Computed values

revTPSS gives orthorhombic Zr2LuCsO6 (No. 38) (at a pressure of 1.5 GPa) a cell volume per atom of 14.2 A^3/atom.

PW91 predicts that rhombohedral NbFeMn2O6 (No. 146) (remark: not the ground state) has a total magnetic moment per atom of 1.10 μB/atom.

DFT (LDA) gives monoclinic Ta2ScYO8 (No. 3) a cell volume per atom of 11.2 A^3/atom.

DFT-PBE gives tetragonal CoMnSr2O6 (No. 123) ([100], [001] shear strain component = +1.8%) a D(E) averaged from about 0.2 eV below to about 0.2 eV above EF of 0.603 states/eV per atom, a spin polarisation in the vicinity of the Fermi level of 3.31 %, a largest single-site spin moment (m_max) of 2.543 μB, a strain energy of 1.139 meV atom⁻¹ and a shearing stress of 1.788 GPa.

revPBE predicts that monoclinic NiFeO2 (No. 12) (remark: doubtful) has a D(E) averaged from about 0.4 eV below to about 0.4 eV above EF of 0.753 states/eV per atom.

DFT-PBEsol gives monoclinic TiSe2O6 (No. 14) (biaxially strained by +1.6% in the (001) plane) an a-axis length of 4.843 Å, a b of 8.492 Å, a lattice parameter c of 6.775 Å, a density of 3.896 g cm⁻³, an average nearest-neighbor distance of 1.741 Å and a shortest bond length from O to its first coordination sphere of 1.712 Å. Measurements on TiSe2O6 (P21/c) find a = 4.741, b = 8.255, c = 6.755 Å (crystal structure determination, on the paper's own axes).

DFT-PBEsol gives tetragonal HfGe3O8 (No. 111) a density of 7.312 g cm⁻³, an average nearest-neighbor distance of 1.837 Å, an a-axis length of 4.701 Å, a lattice parameter c of 5.389 Å and an average distance from the Ge site to its first coordination shell of 2.022 Å.

PET-OMat-S (machine-learned potential) gives monoclinic Zr4Hf3N7 (No. 12) (biaxially strained by +1% in the (100) plane) a cell volume per atom of 12.1 A^3/atom.

rSCAN gives NbVO5 (Cm) (-0.8% biaxial strain in the (001) plane) a hole effective mass mh* harmonically averaged over directions of 2.055 m0.

HSE06@PBE predicts that rhombohedral InAlO3 (No. 161) (uniaxially strained by -3% along [11-20]) has a computed minimum direct band gap of 4.314 eV.

CHGNet 0.3.0 (machine-learned potential) gives orthorhombic HfZrPb2O6 (No. 25) a cell volume per atom of 14.9 A^3/atom.

DFT-PBE gives orthorhombic TiZrGe2Si2 (No. 22) an a-axis length of 5.070 Å, a b of 8.686 Å, a lattice parameter c of 8.939 Å, a density of 5.746 g cm⁻³, an average nearest-neighbor distance of 2.658 Å and a shortest bond length from Si to its first coordination sphere of 2.647 Å.

DFT-PBE predicts that tetragonal AgMnAl2 (No. 123) has a formation energy of -0.18 eV per atom.

DFT-PBE predicts that trigonal ordered CdSe0.5Te0.5 (No. 156) (biaxially strained by +2.4% in the (0001) plane) has a computed energy gap of 0.22 eV.

DFT-PBEsol gives trigonal InAuSe2 (No. 156) an a-axis length of 4.293 Å, a lattice parameter c of 6.877 Å, a density of 7.104 g cm⁻³ and an average nearest-neighbor distance of 2.575 Å.

DFT-PBEsol gives AgBi3 (Pm-3m) (remark: doubtful) a ⟨vF⟩ of 5.878 10⁵ m/s.

DFT-PBEsol gives trigonal Bi2LaLi3 (No. 164) (biaxially strained by +2% in the (0001) plane) a softest optical mode frequency at q = 0 (negative if unstable) of 62.46 1/cm.

DFT-PBE predicts that MgCdZn2O4 (P3m1) has a formation energy of -1.60 eV per atom.

SevenNet-l3i5 (machine-learned potential) gives monoclinic ZnCdMg2O4 (No. 6) (biaxially strained by +1% in the (001) plane) a cell volume per atom of 13.5 A^3/atom.

DFT-HSE06 predicts that a two-dimensional crystal of PbSb2Se2Te2 (remark: doubtful: the step to a band edge, which was taken from another method's bands, may not hold here) has an E_vac − E_CBM of 5.19 eV.

LAK predicts that tetragonal Ge3C (No. 115) has a cell volume per atom of 17.9 A^3/atom.

PET-OMat-S (machine-learned potential) predicts that orthorhombic Ti8CN7 (No. 65) (biaxially strained by +1% in the (001) plane) has a cell volume per atom of 9.8 A^3/atom.

MACE-MPA-0 (machine-learned potential) gives monoclinic ordered Mg0.5Zn0.5O (No. 8) (+2% (010) biaxial strain, out-of-plane dimension fixed) a strain energy of 8.027 meV atom⁻¹ and a mean biaxial stress (tension positive) of 4.985 GPa.

MACE-MPA-0 (machine-learned potential) gives B2 PdMg a cell volume per atom of 16.1 A^3/atom. Experimentally, it has a volume of 15.78 Å³/atom (diffraction).

r²SCAN+rVV10 predicts that monoclinic MoWS3Te (No. 11) (remark: without LO-TO splitting) has a maximum zone-center phonon frequency (no LO-TO splitting) of 434 1/cm.

CHGNet 0.3.0 (machine-learned potential) gives orthorhombic In (No. 67) (at a pressure of 1 GPa) (remark: doubtful) an incompressibility of 43 GPa. Measurements on In (I4/mmm) find a bulk modulus of 41.8 GPa (synchrotron powder X-ray diffraction to 56 GPa).

DFT (LDA) gives alpha-CaF2 (+1.5% axial strain along [110] at fixed cross-section) (remark: doubtful: it includes the strain energy of another functional's geometry) a strain energy of 8.510 meV atom⁻¹.

PW91 predicts that a sheet of Sn2SiGeSe8 (+2.4% biaxial strain in its plane) has a strain energy of 11.42 meV atom⁻¹ and a mean in-plane 2D stress (positive = tensile) of 1.866 N/m.

PW91 predicts that a two-dimensional crystal of FeI2 (strained -2.4% along both in-plane axes) has a D(E) averaged from about 0.2 eV below to about 0.2 eV above EF of 0.986 states/eV per atom, a spin polarisation in the vicinity of the Fermi level of -98.59 %, a largest single-site spin moment (m_max) of 3.292 μB, a strain energy of 8.204 meV atom⁻¹ and a mean in-plane 2D stress (positive = tensile) of -1.144 N/m.

DFT-PBEsol gives orthorhombic WVN2 (No. 31) (biaxially strained by +1.5% in the (001) plane) a computed energy gap of 0.00 eV.

DFT-PBEsol predicts that trigonal ordered Ga0.5Al0.5N (No. 156) (biaxially strained by -1% in the (0001) plane) has an a-axis length of 3.117 Å, a lattice parameter c of 5.126 Å, a density of 4.803 g cm⁻³, an average nearest-neighbor distance of 1.902 Å, a shortest bond length from Ga to its first coordination sphere of 1.924 Å and a longest Ga–neighbour distance in the first coordination sphere of 1.958 Å.

DFT-PBEsol predicts that orthorhombic Ti4SiC (No. 74) has a computed energy gap of 0.00 eV.